| Crystal | Symmetry | Case | experiment | Method | Remark | Result |
|---|---|---|---|---|---|---|
| MgCdZn2S4 | P3m1 | - | - | PBEsol | - | bulk modulus 67 GPa |
| InGa2P3 | P3m1, #156 | neutral v_{P} center (next to 1 Ga and 3 In), cell size N_atoms = 24 | - | LDA | doubtful: the moment doesn't fit the electron count, so bands are partly filled on this k-mesh | net spin magnetization integrated over the cell 0.712 μB; largest local spin magnetic moment μ_spin 0.151 μB |
| Al4P2AsSb | R3m, #160 | (11-20) surface plane, 6.1 Å thin film | - | r2SCAN | - | electron affinity 4.98 eV |
| Li3Sb | P63/mmc | (11-20) surface, 11.4 Å film | Li3Sb (Fm-3m): smallest direct gap 3.1 eV (film, optical) | PBE | - | calculated minimum vertical band gap 0.657 eV |